Computed values

HSE06 predicts that Zn2SnMgTe4 in C2/m has a volume per atom of 26.2 Å³/atom.
SevenNet-l3i5 (machine-learned potential) predicts that TaNb2Ru2N5 in P3m1 has a volume per atom of 10.8 Å³/atom.
Experimentally, unstrained Pt (Fm-3m) has a volume of 15.09 Å³/atom (diffraction). PET-OMAD-S (machine-learned potential) predicts that Pt (biaxial ε_∥ = +0.5%, (110) plane) has a volume per atom of 15.0 Å³/atom.
MS2 gives Sn2C in Fm-3m a volume per atom of 20.4 Å³/atom.
vdW-DF3-opt1 gives PbBa2SrTeSe3 in Pm a volume per atom of 33.9 Å³/atom.
r2SCAN predicts that CuNbTi in P4/nmm has a volume per atom of 15.4 Å³/atom.
r2SCAN predicts that Sr5BaSSe3Te2 in Cm has a volume per atom of 33.5 Å³/atom.
WC predicts that Nb2ZrSi6 in C222 has a volume per atom of 15.0 Å³/atom.
PBEsol predicts that PbHgAg2S2Se2 in Fmm2 has a volume per atom of 26.3 Å³/atom.
r2SCAN+SOC predicts that Ta2Li in P21/m has a volume per atom of 17.9 Å³/atom.
PET-OMat-S (machine-learned potential) predicts that ZnCdTe2 in Pmm2 has a volume per atom of 32.8 Å³/atom.
HSE06 gives Cu5Sn in R32 a volume per atom of 13.6 Å³/atom.
HSE06 gives Sr3AgPd2Zn3Ga3 in Cm a volume per atom of 23.7 Å³/atom.
PET-OMat-S (machine-learned potential) gives MoWSc2 in P4mm a volume per atom of 19.7 Å³/atom.
LDA gives MgBa3Te4 in Pm-3m a volume per atom of 37.9 Å³/atom.
PBEsol gives Pb4GeSe2Te3 in R3m a volume per atom of 29.8 Å³/atom.
HSE06 gives HgAu2SiS3Te in Cm (biaxial ε_∥ = +1.5%, (001) plane) a volume per atom of 26.8 Å³/atom.
HSE06 predicts that Hg3NI3 in Pm has a volume per atom of 31.9 Å³/atom.
r2SCAN predicts that Ag3Pd2La in P6/mmm has a volume per atom of 19.9 Å³/atom.
Measurements on unstrained Nb2SnO6 (C2/c) find a volume of 12.87 Å³/atom (diffraction). PBEsol gives Nb2SnO6 in C2/c (biaxial ε_∥ = -1.5%, (001) plane) a volume per atom of 12.6 Å³/atom.
rVV10 gives Mo3SSe2Te3 in P3m1 a volume per atom of 23.4 Å³/atom.
r2SCAN predicts that Sc3InO in Pm-3m has a volume per atom of 17.5 Å³/atom.
PBEsol gives Sn2CdBeAs4 in I-4 a volume per atom of 24.8 Å³/atom.
AM05 gives SnZnRhIr in F-43m a volume per atom of 14.9 Å³/atom.